Calculated properties

LiH (Fm-3m)
functional: DFT (PBEsol)
average volume per atom: 7.8 Å³/atom
experiment: volume = 8.16 Å³/atom (diffraction)